Simulation summary

| Compound | Symmetry | Case | Method | Remark | Volume per atom [Å^3/atom] | experimental value |
|---|---|---|---|---|---|---|
| hexagonal La2O3 | P-3m1 | +1.5% biaxial strain in the (0001) plane | PET-OMAD-S (machine-learned potential) | doubtful: it relaxed to a cell whose proportions differ from the given one's by over 8% | 16.1 | unstrained La2O3 (Ia-3): volume = 18.62 Å³/atom (diffraction) |
| ordered Hf0.5Zr0.5VSi2 | Pmm2, No. 25 | at 10 GPa | DFT (PBEsol) | - | 14.4 | - |
| ordered Sn0.5Si0.5C | P3m1, No. 156 | -0.75% biaxial strain in the (0001) plane | MACE-MPA-0 (machine-learned potential) | - | 13.4 | - |
| ordered Ge0.375Si0.625 | P3m1, No. 156 | -0.5% biaxial strain in the (0001) plane | GFN1-xTB (tight binding) | - | 22.7 | - |